Computed values

The (001) surface plane of orthorhombic nickel germanide (8.6 Å film) was studied in DFT-r2SCAN (remark: doubtful), where its electronic density of states near the Fermi level (within about 0.2 eV) equals 0.440 states/eV per atom. A 2D form of Pd$_3$P$_2$S$_8$ (palladium thiophosphate) (space group No. 164) (2 layers) was studied in HSE06@PBE, where its calculated electronic band gap equals 2.75 eV. When Pd3P2S8 (P-3m1) is measured, the optical gap is 2.57 eV (nanostructure, 2 layers, UV-Vis absorption onset). In substituting for Sn in KSn2Cl5 (space group I4/mcm) (25% In) was studied in LAK, where its net μ$_{spin}$ per cell equals 1 μ_B and its largest atomic spin magnetic moment equals 0.421 μ_B. Within PET-OMat-S (machine-learned potential), a neutral Mn vacancy in Heusler MnCo2Si (space group Fm-3m) (32-atom cell, from the pure elements) is found to have an E$_{form}$ of 1.23 eV. Within AM05, Rb$_2$N$_2$O$_3$Se$_2$S (space group No. 6) is found to have a calculated electronic band gap of 1.07 eV. defect chalcopyrite cadmium gallium telluride (space group No. 82) was studied in DFT (LDA), where its heat of formation equals -0.34 eV/atom. FeCl2 (space group P42/mnm) was studied in DFT-PBE (remark: not the ground state), where its calculated electronic band gap equals 0.00 eV. Within DFT (LDA), the (11$\bar{2}$0) surface plane of wurtzite SiGe (space group No. 186) (7.9 Å film, hydrogen-capped) is found to have a CBM depth below vacuum of 3.18 eV. HfTaNbC$_3$ (space group No. 156) was studied in DFT-r2SCAN, where its length of lattice vector a equals 3.201 angstrom and its lattice constant c equals 7.823 angstrom. Hf$_4$Tl$_3$ (space group No. 191) was studied in SCAN (remark: doubtful: it includes the strain energy of another functional's geometry), where its heat of formation equals 0.06 eV/atom. Within DFT-PBEsol, a 2D form of CdGeBr$_2$Cl$_4$ is found to have an average nearest-neighbor distance ⟨d$_{NN}$⟩ of 2.397 angstrom, a vertical distance between the top and bottom atoms of 3.058 angstrom, a length of lattice vector a of 6.510 angstrom, a unit-cell parameter b of 11.03 angstrom, an average distance from Br to its 2 nearest neighbors of 2.596 angstrom and an average distance from Cl to its 2 nearest neighbors of 2.473 angstrom. Within DFT-PBEsol, KScBr$_4$ (space group No. 65) is found to have a lowest zone-center optical phonon frequency (negative if imaginary) of -25.13 cm⁻¹. Within DFT-PBEsol, the (11-20) surface of AlCu (space group R-3m) (5.5 Å film) is found to have an electron work function of 4.06 eV. Within DFT-PBEsol, a Pb$_\text{Al}$ center in MnAl$_2$Te$_4$ (space group No. 121) (1 in 8) (remark: doubtful) is found to have a net μ$_{spin}$ per cell of 0.029 μ_B and a largest atomic spin magnetic moment of 4.115 μ_B. A neutral C vacancy in CSi3 (space group P3m1) (36-atom cell, C-rich) was studied in LAK (remark: doubtful: it includes the strain energy of another functional's geometry), where its E$_{form}$ equals -1.62 eV. TaVW$_2$O$_{11}$ (space group No. 160) was studied in PBE+D3(BJ), where its atomic volume equals 15.0 Å3/atom. B substituting for Si in SnGe6Si (space group P3m1) (1 in 4) was studied in DFT-r2SCAN, where its length of lattice vector a equals 4.012 angstrom, its lattice constant c equals 13.33 angstrom, its doped-site bond distance d$_{avg}$, averaged over the 4 nearest neighbours equals 2.196 angstrom and its volume change per atom equals -2.702 %. Within DFT-PBEsol, the (11$\bar{2}$0) surface plane of Hg$_2$AsI (space group No. 160) (4.5 Å film) is found to have a CBM depth below vacuum of 3.65 eV. A V$_\text{O}^{0}$ center (next to 2 Ge and 1 Si) in GeSiO$_4$ (space group No. 113) (24-atom cell, from the pure elements) was studied in PW91 (remark: doubtful: it includes the strain energy of another functional's geometry), where its E$_{form}$ equals 4.28 eV. The (110) surface of half-Heusler NiMnSb (space group F-43m) (6.2 Å film) was studied in DFT-PBEsol, where its electronic density of states near the Fermi level (within about 0.2 eV) equals 0.394 states/eV per atom and its largest atomic spin magnetic moment equals 3.752 μ_B. Within r2SCAN+rVV10, Zn on the B site in calcite-type GaBO3 (1 in 8) is found to have a substitutional energy of 6.49 eV. The (001) surface plane of RuCo (space group No. 10) (6.4 Å film) was studied in PW91 (remark: doubtful: it includes the strain energy of another functional's geometry), where its E$_{surf}$ equals 2.44 J m⁻². A V$_\text{Si}^{0}$ center (site 1 of 4) in SnSi$_4$C$_5$ (space group No. 160) (30-atom cell) was studied in DFT-PBE, where its average outward movement of the atoms coordinating the defect site equals 0.254 angstrom and its maximum change in position of a host atom equals 0.410 angstrom. A 2D form of WMoS$_3$Te (space group No. 6) (1 layer) was studied in r2SCAN+D3(BJ), where its cleavage energy equals 0.45 J m⁻². Within MACE-MPA-0 (machine-learned potential), a H$_\text{i}^{0}$ center in SnGe$_7$ (space group No. 25) (32-atom cell, Sn-rich) is found to have an E$_{form}$ of 0.96 eV. Within PBE+D3(BJ), HfSnSe$_2$S$_2$ (space group No. 8) is found to have a ρ of 6.026 g/cc, an average nearest-neighbor distance ⟨d$_{NN}$⟩ of 2.605 angstrom, a length of lattice vector a of 24.92 angstrom, a unit-cell parameter b of 3.708 angstrom, a lattice constant c of 6.406 angstrom and a lattice parameter β (conventional cell) of 104.8 deg. The (110) surface plane of HfTiGe$_2$Si$_2$ (space group No. 22) (4.3 Å film) was studied in DFT-PBEsol (remark: doubtful), where its electronic density of states near the Fermi level (within about 0.2 eV) equals 0.429 states/eV per atom. The (11-20) surface of CaSiGe (space group R3m) (7.8 Å film) was studied in DFT (LDA), where its electronic density of states near the Fermi level (within about 0.2 eV) equals 0.418 states/eV per atom. Within DFT-PBEsol, a Bi$_\text{Sn}$ center (next to 2 C) in SnSi$_2$CGe$_2$ (space group No. 8) (16.7% Bi) is found to have an electronic density of states near the Fermi level (within about 0.4 eV) of 0.218 states/eV per atom. The (010) surface of Y2Sc3N5 (space group Immm) (9.3 Å film) was studied in DFT-PBEsol, where its average nearest-neighbor distance ⟨d$_{NN}$⟩ equals 2.226 angstrom, its distance between the top and bottom atomic planes of the slab equals 7.082 angstrom and its closest atom–atom distance equals 2.140 angstrom. A H$_\text{i}^{0}$ center in W$_2$SeTe$_3$ (space group No. 6) (24-atom cell) was studied in DFT-r2SCAN, where its electronic density of states near the Fermi level (within about 0.4 eV) equals 0.258 states/eV per atom. Within DFT (LDA), NaAlAsI (space group No. 69) is found to have a direction-averaged hole mass m$_h$ (harmonic mean) of 0.919 m_e.